| formula | space group | experiment | theory | remark | result |
|---|---|---|---|---|---|
| PbBr2 (lead bromide) | #166 | PbBr2 (Pnma): optical gap 3.97 eV (8 K, polarized reflectance) | HSE06 | - | calculated direct band gap 3.42 eV |
| TiSnF8 | #3 | - | HSE06 | - | calculated direct band gap 6.35 eV |
| CsK2AuO2 | Pnnm | - | HSE06 | - | calculated direct band gap 2.97 eV |
| Li4SeS2 | #99 | - | HSE06 | - | calculated direct band gap 2.18 eV |
| Sm2Ta2O7Cl2 | #12 | - | HSE06 | 4f levels left out | calculated direct band gap 4.86 eV |
| Li3AlF6 (lithium hexafluoroaluminate) | #225 | - | PBE0 | - | calculated direct band gap 9.64 eV; density 2.63 g cm⁻³; decomposition energy ΔEd (compound minus competing phases) 180 meV per atom |
| KIF4 (potassium tetrafluoroiodate) | #12 | - | PBE0 | - | calculated direct band gap 5.34 eV; density 3.22 g cm⁻³; decomposition energy ΔEd (compound minus competing phases) -20 meV per atom |
| TlMnCrTe2 | #119 | - | r2SCAN | - | calculated direct band gap 0.78 eV |